Calculated properties

In experiments on PbSe (Fm-3m), the volume is 28.45 Å³/atom (120 K, diffraction). PBEsol predicts that hexagonal PbSe in P6$_3$/mmc has a volume of 29 Å³/atom.

When V3Se4 (C2/m) is measured, the volume is 18.24 Å³/atom (diffraction). MACE-MPA-0 (machine-learned potential) predicts that monoclinic V$_3$Se$_4$ in C2/m has a volume of 18 Å³/atom.

r2SCAN+D3(BJ) predicts that tetragonal Sc$_7$BiO$_4$S$_8$ in I4mm has a volume of 18 Å³/atom.

PBEsol predicts that SnGe2 in Cmcm has a volume of 26 Å³/atom.

PBEsol predicts that Ca3In2As4 in C2/m has a volume of 27 Å³/atom.

r²SCAN predicts that MgPtIn in F-43m has a volume of 21 Å³/atom.

r2SCAN+rVV10 predicts that monoclinic BaCoTe2O8 in No. 12 has a volume of 16 Å³/atom.

r²SCAN gives Nb6AsPS12 in Pm a volume of 19 Å³/atom.